{"compound": "MgNiO2", "space_group": "No. 141", "system": "(001) in-plane biaxial strain of +2%", "method": "HSE06", "remark": "not the ground state", "maximum site-projected spin moment [μB]": 1.748, "E_strain [meV per atom]": 8.066, "mean biaxial stress (tension positive) [GPa]": 6.668}
{"compound": "barium hexafluoroiridate(IV)", "space_group": "No. 166", "system": "(11-20) in-plane biaxial strain of -0.75%", "method": "v2-sregTM", "maximum site-projected spin moment [μB]": 0.732}
{"compound": "ErPtP", "space_group": "F-43m", "method": "HSE12", "maximum site-projected spin moment [μB]": 3.019}
{"compound": "EuPdGe3", "space_group": "No. 107", "method": "PBEsol", "maximum site-projected spin moment [μB]": 6.755}
{"compound": "wolframite-type nickel(II) molybdate", "system": "(010) in-plane biaxial strain of -1%", "experiment": "unstrained NiMoO4 (C2/m): ordered moment 1.62 μB (for Ni, 1.5 K, neutron powder diffraction)", "method": "optB88-vdW", "remark": "not the ground state", "maximum site-projected spin moment [μB]": 1.514}
{"compound": "Sc2NbVO7", "space_group": "No. 8", "method": "LAK", "maximum site-projected spin moment [μB]": 1.714}
{"compound": "LuNiF6", "space_group": "R-3", "system": "on the lattice of LuRhF6", "method": "PBEsol+U", "maximum site-projected spin moment [μB]": 2.378}
{"compound": "Li3UO4", "space_group": "I4/mmm", "system": "+1% uniaxial strain along [100]", "method": "PBEsol", "maximum site-projected spin moment [μB]": 0.781, "E_strain [meV per atom]": 0.634, "stress along the uniaxial loading direction (positive for tension) [GPa]": 1.993}
{"compound": "Ba2SrMn2O8", "space_group": "No. 166", "method": "LDA", "maximum site-projected spin moment [μB]": 1.546}
{"compound": "Cu2MnSiSe4", "space_group": "No. 121", "system": "(001) in-plane biaxial strain of +1.6%", "method": "r2SCAN+rVV10", "maximum site-projected spin moment [μB]": 4.431, "E_strain [meV per atom]": 2.656, "mean biaxial stress (tension positive) [GPa]": 1.240}
{"compound": "NaAlVO4", "space_group": "No. 82", "method": "TM", "maximum site-projected spin moment [μB]": 0.887}
{"compound": "ordered Ba0.5Sr2.5NiO4", "space_group": "No. 5", "method": "r2SCAN+rVV10", "maximum site-projected spin moment [μB]": 1.371, "ΔH_mix relative to Ba3NiO4 (R-3c) and Sr3NiO4 (R-3c) [meV per atom]": 11.75}
{"compound": "TaRuO4", "space_group": "Cmmm", "method": "HSE06", "maximum site-projected spin moment [μB]": 0.757}
{"compound": "ZrVN2", "space_group": "No. 51", "method": "HISS", "maximum site-projected spin moment [μB]": 1.332}
{"compound": "Cs2MoOF5", "space_group": "I4mm", "system": "-1.2% biaxial strain in the (001) plane", "method": "HSE06", "maximum site-projected spin moment [μB]": 0.534, "E_strain [meV per atom]": 0.427, "mean biaxial stress (tension positive) [GPa]": -0.261}
{"compound": "BaRuAsO6", "space_group": "P312", "method": "r2SCAN+rVV10", "remark": "not the ground state", "maximum site-projected spin moment [μB]": 1.730}
{"compound": "LiFeHf2O6", "space_group": "No. 146", "system": "same cell size and shape as LiFeTi2O6", "method": "PBEsol+SOC", "maximum site-projected spin moment [μB]": 0.936, "maximum on-site orbital magnetic moment (absolute value) [μB]": 0.133}
{"compound": "copper chromium diselenide", "space_group": "No. 160", "system": "at a pressure of 5 GPa", "method": "HSE06", "maximum site-projected spin moment [μB]": 3.076}
{"compound": "NiZrF6", "space_group": "No. 225", "system": "(001) in-plane biaxial strain of +1.5%", "method": "PBEsol+U", "maximum site-projected spin moment [μB]": 1.823}
{"compound": "AgMnO2", "space_group": "No. 12", "system": "(100) in-plane biaxial strain of +1%", "method": "mBEEF", "remark": "not the ground state", "maximum site-projected spin moment [μB]": 3.756}
{"compound": "MnZn2CoSe4", "space_group": "No. 111", "system": "+1.5% [001] uniaxial strain", "method": "SCAN", "maximum site-projected spin moment [μB]": 4.270}
{"compound": "Zn5NiO6", "space_group": "No. 12", "method": "AM05", "maximum site-projected spin moment [μB]": 1.492}
{"compound": "CdCoS2", "space_group": "No. 115", "method": "SOGGA", "remark": "not the ground state", "maximum site-projected spin moment [μB]": 2.341}
{"compound": "CaRuO4", "space_group": "I41/a", "system": "-1% biaxial strain in the (001) plane", "method": "optB88-vdW", "maximum site-projected spin moment [μB]": 0.968}